Simulation summary

Formula & Space group & Functional & Remark & Total magnetic moment per atom [μ_B/atom] & measured \\
\hline
C14 GdRu$_2$ & - & r2SCAN+D3 & - & 2.12 & saturation moment per atom 2.1 μB (MgZn2 type, 0 K) \\
Rh2VSn & I4/mmm & SCAN & in its own antiferromagnetic order & 0.00 & - \\
nickelphosphide (Ni$_3$P) & - & r2SCAN+rVV10 & - & 0.00 & - \\
NaYbP$_2$S$_6$ & No. 2 & rev-vdW-DF2 & - & 0.09 & - \\
double perovskite Cs2NaFeCl6 & Fm-3m & HSE06 & in its own antiferromagnetic order & 0.00 & - \\
α-MnS & No. 225 & r2SCAN0 & in its own antiferromagnetic order & 0.00 & - \\
Co2SiO4 & Pnma & optB88-vdW & in its own antiferromagnetic order & 0.00 & - \\
orthorhombic CrB & - & vdW-DF2 & - & 0.00 & - \\
monoclinic CrCl$_3$ & - & r2SCANh & - & 0.75 & CrCl3 (rhombohedral low-temperature phase, R-3): saturation moment per atom 0.75 μB (in a saturating field, 2 K, magnetization) \\
alpha-Fe$_2$O$_3$ & No. 167 & BEEF-vdW & in its own antiferromagnetic order & 0.00 & saturation moment per atom 0.002 μB (α (hematite), in a saturating field, along perpendicular to [111], weak ferromagnetic moment of canted antiferromagnet) \\
CsCl-type ScIr & - & rev-vdW-DF2 & - & 0.00 & - \\
L12-ordered CoPt$_3$ & - & HSE06 & - & 0.84 & saturation moment per atom 0.61 μB \\
Mn5Si3O12 & Ia-3d & PBE & in its own antiferromagnetic order & 0.00 & - \\
calcite-type VBO$_3$ & No. 167 & PBE0 & - & 0.40 & saturation moment per atom 0.362 μB (single crystal, static magnetisation) \\
CsCl-type HoRh & - & revTPSS & 4f moments left out & 0.00 & - \\
B2 YRh & Pm-3m & vdW-DF2 & - & 0.00 & - \\
GdIn$_3$ & No. 221 & BEEF-vdW & in its own antiferromagnetic order & 0.00 & - \\
alpha-CoI$_2$ & No. 164 & LAK & in its own antiferromagnetic order & 0.00 & - \\
Cr$_5$B$_3$ & No. 140 & HSE06 & - & 0.80 & - \\
fayalite (Fe$_2$SiO$_4$) & - & MS2 & - & 0.00 & - \\
ScRh$_3$ & No. 221 & r2SCANh & - & 0.00 & - \\
shandite-type Co$_3$Sn$_2$S$_2$ & - & HSE06 & - & 0.43 & saturation moment per atom 0.1314 μB (single crystal, magnetisation) \\
spinel Co$_3$O$_4$ & - & HSE06 & in its own antiferromagnetic order & 0.00 & - \\
cochromite (CoCr$_2$O$_4$) & - & r2SCAN0 & - & 0.43 & net moment 0.0114 μB/atom (the net moment of a conical spiral, on a single crystal) \\
Cr$_2$AlC MAX phase & - & revPBE & in its own antiferromagnetic order & 0.00 & - \\
NiWO4 & P2/c & rVV10 & in its own antiferromagnetic order & 0.00 & - \\
Fe$_3$P & No. 82 & MS2 & - & 1.50 & saturation moment per atom 1.38 μB \\
B20 CoSi & P213 & vdW-DF2 & - & 0.00 & - \\
orthorhombic WTe$_2$ & - & BEEF-vdW & - & 0.00 & - \\
δ-MoN & P63mc & revTPSS & - & 0.00 & - \\
EuPd$_2$Si$_2$ & No. 139 & BLYP & in its own antiferromagnetic order & 0.00 & - \\
CoS2 & Pa-3 & AM05 & - & 0.16 & saturation moment per atom 0.27 μB (pyrite, given as unpaired electrons per Co, saturation magnetization) \\